First-principles data

monoclinic BaO₃Sn₂ in #15 ([001], [010] shear strain component = +2.25%) was studied in vdW-DF2, where its energy difference ΔE with respect to the unstrained lattice equals 0.564 meV/atom and its τ equals 0.337 GPa. Within HSE06, LaNaOSe in P4/nmm is found to have a mean atomic volume of 21.2 A^3/atom. Within MACE-MPA-0 (machine-learned potential), trigonal CdMgS₃Zn in #156 (remark: without LO-TO splitting) is found to have a highest Γ-point phonon frequency of 348 cm^-1. orthorhombic ordered Zr₀.₇₅Ti₀.₂₅TaSi in #38 was studied in optB86b-vdW (remark: doubtful: it includes the strain energy of another functional's geometry), where its excess enthalpy over a mechanical mixture of I4/mmm ZrTaSi and I4/mmm TiTaSi equals 12.98 meV/atom. Within HSE06, hexagonal BaCuSn in #187 is found to have a frequency of the lowest Γ-point optical mode (negative values denote imaginary frequencies) of 74.41 cm^-1. tetragonal AsCuFSr in #129 ([100], [001] shear strain component = +1.12%) was studied in LDA, where its density of states within about 0.2 eV of the Fermi energy equals 0.379 states/eV per atom. orthorhombic ordered Hf₀.₂₅Zr₀.₂₅Ti₀.₅N in #65 was studied in HSE06 (remark: doubtful: it includes the strain energy of another functional's geometry), where its E_form equals -1.76 eV per atom. CrZnAl2 in I-4m2 was studied in HSE06 (remark: doubtful: a missing or small moment may come from starting with too little spin, or none), where its second-order elastic constant C44 equals 109.7 GPa. Within MS0, tetragonal BaGa₂Po₄ in #97 is found to have a density of states within about 0.4 eV of the Fermi energy of 0.089 states/eV per atom. Within TM, Pd2Tl3 in P-3m1 (-1.6% biaxial strain in the (10-10) plane) is found to have a density of states within about 0.2 eV of the Fermi energy of 0.290 states/eV per atom, an energy difference ΔE with respect to the unstrained lattice of 4.627 meV/atom and an average in-plane normal stress (+ tensile, − compressive) of -2.102 GPa. Within LDA, TaN2F4 in P-1 (+3% uniaxial strain along [001]) is found to have a density of states within about 0.2 eV of the Fermi energy of 0.668 states/eV per atom. orthorhombic AlGaS₃ in #36 was studied in HSE06+D3(BJ), where its E_form equals -1.14 eV per atom. tetragonal HfRuSi₂Ti in #119 was studied in MACE-MPA-0 (machine-learned potential), where its bulk modulus equals 169 GPa. Within GGA-PBEsol, SrCuAgGeSSe3 in P1 is found to have an E_form of -0.69 eV per atom. LiAgNb2O6 in R3 was studied in HSE06, where its mean atomic volume equals 11.7 A^3/atom. orthorhombic PdSb₂Sn in #65 was studied in HISS, where its frequency of the lowest Γ-point optical mode (negative values denote imaginary frequencies) equals 37.39 cm^-1. Within GGA-PBEsol, pyrargyrite silver orthothioantimonite (remark: without LO-TO splitting) is found to have a highest Γ-point phonon frequency of 325 cm^-1. In experiments on it, the highest zone-centre phonon is 322 cm⁻¹ (powder, 77 K, infrared absorption). Within MACE-MPA-0 (machine-learned potential), tetragonal ordered SrMnSn₀.₇₅Ge₀.₂₅ in #107 (remark: not the ground state) is found to have an E_form of -0.28 eV per atom. rhombohedral Ge₂NbO₆Ru in #146 was studied in r²SCAN+rVV10 (remark: without LO-TO splitting), where its highest Γ-point phonon frequency equals 655 cm^-1. Within GGA-PBEsol, orthorhombic perovskite lanthanum yttriate is found to have a frequency of the lowest Γ-point optical mode (negative values denote imaginary frequencies) of 61.65 cm^-1, a one-third of the trace of the high-frequency dielectric tensor of 4.654 and a long-wavelength index of refraction (isotropic average) of 2.157. tetragonal Bi₂Cu₂O₂SSe in #99 (uniaxial strain ∥ [001]: -1.2%) was studied in rVV10, where its mean atomic volume equals 17.4 A^3/atom. hexagonal BaNiO₃ (barium nickel trioxide) in #186 (uniaxially strained by +2.4% along [1-100], zero transverse strain) was studied in GGA-PBEsol (remark: doubtful: the cells may differ in a second way, such as a distortion that only some of them made, so their differences needn't come from the stated change), where its energy difference ΔE with respect to the unstrained lattice equals 4.303 meV/atom and its uniaxial tensile stress (negative in compression) equals 3.794 GPa. monoclinic ordered CdBr₁.₅Cl₁.₅ in #5 (under an applied pressure of 1.5 GPa) was studied in vdW-DF-cx, where its calculated electronic band gap equals 2.26 eV. orthorhombic Ta₂O₅ (ditantalum pentoxide) in #65 was studied in vdW-DF-cx, where its calculated electronic band gap equals 2.01 eV. As measured, Ta2O5 (phase not stated) has a band gap of 3.9 eV. SrLaAsS in R3m (+3.6% shear strain between [11-20] and [0001]) was studied in GGA-PBEsol (remark: without LO-TO splitting), where its highest Γ-point phonon frequency equals 211 cm^-1. Within OFR2, tetragonal Al₄CuMo in #139 is found to have a density of states within about 0.2 eV of the Fermi energy of 0.157 states/eV per atom. Within HSE06, cubic Ir₃V in #221 (under an applied pressure of 9 GPa) is found to have a density of states within about 0.2 eV of the Fermi energy of 0.339 states/eV per atom and a Fermi-surface average of vF of 6.654 10⁵ m/s. monoclinic ordered In₀.₂₅Al₀.₅Ga₀.₂₅As₀.₅Sb₀.₅ in #6 was studied in PET-OMAD-S (machine-learned potential), where its Voigt–Reuss–Hill shear modulus equals 26.98 GPa, its VRH-averaged elastic modulus E equals 69.44 GPa, its frequency of the highest optical mode at Γ in the computed cell equals 343.7 cm^-1, its excess enthalpy over a mechanical mixture of Pm InGa₃As₂Sb₂ and Pm InAl₃As₂Sb₂ equals 3.700 meV/atom, its ν (Hill average) equals 0.287 and its Vickers hardness (empirical model) equals 4.074 GPa. PdAuAgIn in P42/mmc was studied in r²SCAN+SOC, where its E_form equals -0.29 eV per atom. Within HSE06, tetragonal MgNi₂Zr in #123 is found to have a density of states within about 0.2 eV of the Fermi energy of 0.511 states/eV per atom, a Fermi-surface average of vF of 6.016 10⁵ m/s, a Voigt–Reuss–Hill shear modulus of 44.55 GPa, a VRH-averaged elastic modulus E of 115.0 GPa, a second-order elastic constant C11 of 156.4 GPa and a second-order elastic constant C12 of 86.01 GPa. tetragonal TiW in #139 was studied in GGA-PBEsol, where its mean atomic volume equals 15.8 A^3/atom. tetragonal AgCuHf₂ in #99 was studied in HSE06 (remark: doubtful: it includes the strain energy of another functional's geometry), where its E_form equals -0.11 eV per atom.